| formula | space group | case | method | remark | result | expt. |
|---|---|---|---|---|---|---|
| HfSnS₂Se₂ | C2/m | Br dopant on a S site (Br_S) (next to 3 Sn), 1 in 8 | r2SCAN+D3(BJ) | - | unit-cell edge length a 25.42 Å; b-axis length 3.746 Å; lattice parameter c 6.460 Å; average distance from the impurity site to the 3 nearest atoms 2.874 Å; change in average atomic volume 1.868 % | - |
| Re₄FeSi₃ | I4/mcm | - | r2SCAN+SOC | - | density of states within about 0.4 eV of the Fermi energy 0.667 states/eV per atom; largest local magnetic moment (spin contribution) 2.533 μB; maximum absolute local orbital moment 0.047 μB | - |
| Pt₅Se₉Te | P3m1 | neutral Se on the Pt site (Se_Pt) (site 3 of 5), 60-atom cell | HSE06+D3(BJ) | - | density of states within about 0.4 eV of the Fermi energy 0.168 states/eV per atom | - |
| PuPd₂Si₂ | I4/mmm | - | PBEsol+SOC | not the ground state | density of states within about 0.2 eV of the Fermi energy 1.556 states/eV per atom; largest local magnetic moment (spin contribution) 4.524 μB; maximum absolute local orbital moment 2.771 μB | - |
| Mg₂CdHgTe₂Se₂ | P1 | - | r²SCAN | - | calculated bandgap energy 1.48 eV | - |
| HfSe₄ | P4/mcc | - | LDA | doubtful: it includes the strain energy of another functional's geometry | formation enthalpy -0.78 eV per atom | - |
| LuSBr | Pmmn | Cl dopant on a S site (Cl_S), 1 in 8 | rVV10 | - | calculated widest gap in the density of states around E_F 2.662 eV; calculated energy gap between occupied and unoccupied states 0.000 eV | - |
| TiTa₅C₃ | R3 | neutral Ta monovacancy (V_Ta) (site 2 of 3), 36-atom cell, from the pure elements | r2SCAN+D3(BJ) | - | defect formation energy 5.97 eV | - |
| (112̄0)-oriented TiIr₂RhAl₄ surface | R3̄m | 10.7 Å film | PBEsol | not the ground state | specific surface energy 1.74 J m⁻² | - |
| RuBiSb | P2₁/c | - | HSE12s | - | calculated bandgap energy 0.30 eV | - |
| Cs2PdTe2 | C2/m | - | TM | - | V/N 37.5 Å³ per atom | - |
| MnCo5Zn2 | I4/mmm | (100) surface, 6.0 Å film | r²SCAN | - | net magnetization 1.48 μB/atom | - |
| Sc₂Si₃ | Fdd2 | Ta dopant on a Sc site (Ta_Sc), 1 in 12 | optB88-vdW | - | density of states within about 0.4 eV of the Fermi energy 0.398 states/eV per atom | - |
| Mg₆Ir₂Ag | P3̄m1 | Cd dopant on a Mg site (Cd_Mg) (next to 4 Ir and 10 Mg), 1 in 24 | r2SCAN+SOC | - | density of states within about 0.4 eV of the Fermi energy 0.371 states/eV per atom | - |
| SrNi₂F₆ | C2/m | - | PBEsol | - | largest local magnetic moment (spin contribution) 1.693 μB; median optical transition energy 11.60 eV | - |
| (110)-oriented Ti₃TaRu₄ surface | P4/mmm | 6.5 Å film | HSE06 | - | work function 4.63 eV | - |
| MnAgIn₂Se₄ | I4̄2m | - | r²SCAN | - | density of states within about 0.4 eV of the Fermi energy 0.309 states/eV per atom; spin polarization near the Fermi level -28.01 %; largest local magnetic moment (spin contribution) 4.370 μB | - |
| Rh₄BiP₃S₄ | R3 | - | HSE06 | - | formation enthalpy -0.77 eV per atom | - |
| Mg2STe | I-42d | neutral Mg vacancy, 32-atom cell | SG4 | - | calculated energy gap between occupied and unoccupied states 1.069 eV | - |
| InSiCN | P3m1 | - | WC | - | V/N 12.5 Å³ per atom | - |
| Ti₄Fe₃Pd | P4/mmm | - | PBEsol | - | density of states within about 0.4 eV of the Fermi energy 0.900 states/eV per atom; spin polarization near the Fermi level 14.27 %; largest local magnetic moment (spin contribution) 0.459 μB | - |
| (112̄0)-oriented Nb₄Rh surface | R3̄m | 9.1 Å film | HISS | - | density of states within about 0.2 eV of the Fermi energy 0.752 states/eV per atom | - |
| InAl2AsSb2 | Imm2 | (010) surface, 12.9 Å film | PBEsol | - | specific surface energy 0.62 J m⁻² | - |
| As₂Se₃ | C2/m | - | r2SCAN+rVV10 | - | unit-cell edge length a 13.67 Å; b-axis length 3.735 Å; lattice parameter c 9.493 Å; lattice parameter β (conventional cell) 94.80 degrees | a = 13.37, b = 3.73, c = 9.31 Å (powder, diffraction, on the paper's own axes) |
| (101̄0)-oriented TaWN surface | P31m | 18.0 Å film | optB88-vdW | doubtful: it includes the strain energy of another functional's geometry | specific surface energy 2.72 J m⁻² | - |
| La₂Ni₃P₄ | P4̄m2 | neutral Ni monovacancy (V_Ni) (site 2 of 3), 36-atom cell, from the pure elements | GAM | doubtful: it includes the strain energy of another functional's geometry | defect formation energy 1.10 eV | - |
| stannite-type Cu₂HgSnTe₄ | - | W dopant on a Sn site (W_Sn), 1 in 4 | r2SCAN+rVV10 | - | substitution energy E_sub 2.45 eV | - |
| (110)-oriented β-PtO₂ surface | - | 6.4 Å film | BLYP | doubtful: it includes the strain energy of another functional's geometry | specific surface energy 0.92 J m⁻² | - |
| Mo₂AsP | P6̄m2 | - | PBEsol | - | density of states within about 0.4 eV of the Fermi energy 0.436 states/eV per atom | - |
| BaPd2Sb2 | - | (100) film, about 7 Å thick, with Ni for the outermost Pd | HSE06 | doubtful | work function 3.67 eV | - |
| Bi2Se3O10 | C2/c | Si substituting for Se (3-fold site), 1 in 6 | HSE06 | - | unit-cell edge length a 16.48 Å; b-axis length 7.609 Å; lattice parameter c 8.267 Å; average distance from the impurity site to the 3 nearest atoms 1.612 Å; change in average atomic volume 2.650 % | - |
| Zr₃Ti₂Pt | Cmmm | - | PBEsol | - | formation enthalpy -0.34 eV per atom | - |